{"formula": "Sr2Pt3Ge", "sg": "R-3m", "xc": "DFT (r2SCAN)", "abs. cross section per particle volume (small sphere in water, 400–700 nm) [μm²/μm³]": 25, "abs. cross section per particle volume (small sphere in water, 700–1350 nm) [μm²/μm³]": 4.7}
{"formula": "La2NiCoO6", "sg": "P21/c", "xc": "r²SCAN+U", "energy above the convex hull [meV per atom]": 0.0, "mass per unit volume [g/cm^3]": 7.11}
{"formula": "BaMg3Ga", "sg": "P21/m", "xc": "DFT (r2SCAN)", "elastic tensor component C11 [GPa]": 57.1, "elastic tensor component C12 [GPa]": 14.8, "elastic tensor component C13 [GPa]": 12.1, "elastic tensor component C22 [GPa]": 59.2, "elastic tensor component C23 [GPa]": 22.6, "elastic tensor component C33 [GPa]": 48.2}
{"formula": "AuF2", "sg": "Immm", "xc": "r²SCAN+rVV10", "elastic tensor component C44 [GPa]": 10.7, "elastic tensor component C55 [GPa]": 6.2, "elastic tensor component C66 [GPa]": 7.4}
{"formula": "Ag2UBr6", "sg": "R-3", "xc": "hybrid DFT (HSE06)", "calculated direct gap Eg^dir [eV]": 2.82}
{"formula": "SrGeO3", "sg": "P212121", "xc": "DFT (r2SCAN)", "shear elastic modulus [GPa]": 29.7, "Young's modulus E [GPa]": 76.2, "Poisson's coefficient ν": 0.29, "mass per unit volume [g/cm^3]": 4.61, "bulk modulus under hydrostatic loading [GPa]": 58.4, "universal elastic anisotropy index": 0.51, "experimental value": "SrGeO3 (Pm-3m): bulk modulus 194 GPa (powder X-ray diffraction in a diamond anvil cell); SrGeO3 (triclinic, P-1): density 4.47 g/cm³ (direct density measurement)"}
{"formula": "RbSiTe3", "sg": "P-1", "xc": "r²SCAN+rVV10", "energy above the convex hull [meV per atom]": 13, "cohesive energy [eV per atom]": 3.15, "mass per unit volume [g/cm^3]": 4.50, "formation enthalpy with spin-orbit coupling [eV per atom]": -0.515}
{"formula": "Pt5Ga", "sg": "C2/m", "xc": "DFT (r2SCAN)", "elastic tensor component C11 [GPa]": 322, "elastic tensor component C12 [GPa]": 229, "elastic tensor component C13 [GPa]": 201, "elastic tensor component C22 [GPa]": 287, "elastic tensor component C23 [GPa]": 214, "elastic tensor component C33 [GPa]": 331}
{"formula": "Ba2Pd3PtGa4", "sg": "P-4m2", "xc": "DFT (r2SCAN)", "L*": 83, "a*": -2, "yellowness (b*)": 11, "CIELAB chroma C*": 12}
{"formula": "LaPd2Si", "sg": "Pnma", "xc": "DFT (r2SCAN)", "avg. Im ε_inter for λ from 800 to 2500 nm": 29}
{"formula": "MgNi2Fe3Sb(PO4)6", "sg": "P1", "xc": "r²SCAN+U", "ΔEf [eV per atom]": -2.16}
{"formula": "V2MnSi", "sg": "Ama2", "xc": "DFT (r2SCAN)", "magnetic polarization J [T]": 0.13, "spin polarisation at the Fermi level [%]": 19}
{"formula": "Er3Cu4Ge4", "sg": "Immm", "xc": "DFT (r2SCAN)", "occupation n_5d per Er atom": 2.3, "erbium 5d band centre (filled states only, Fermi level at zero) [eV]": -2.90, "occupation n_3d per Cu atom": 9.7, "copper 3d band centre (filled states only, Fermi level at zero) [eV]": -3.40, "occupation n_4s per Ge atom": 1.4, "germanium 4s band centre (filled states only, Fermi level at zero) [eV]": -9.10}
{"formula": "ScZrGe2", "sg": "Amm2", "xc": "DFT (r2SCAN)", "elastic tensor component C44 [GPa]": 61.6, "elastic tensor component C55 [GPa]": 31.1, "elastic tensor component C66 [GPa]": 127}
{"formula": "ScHfZn3", "sg": "Cmcm", "xc": "DFT (r2SCAN)", "bare Drude plasma energy [eV]": 3.90, "lowest bare plasma energy over all polarisations [eV]": 2.22, "lowest plasmon energy [eV]": 14.49, "negative of the ratio of the real to the imaginary part of the permittivity at 633 nm": 0.36, "solar absorptance αs (opaque) [%]": 42, "visible light transmittance of a 10 nm film [%]": 38}
{"formula": "Sr6Sn2ON", "sg": "Fm-3m", "xc": "r²SCAN+rVV10", "DOS(EF) [per eV per atom]": 0.50}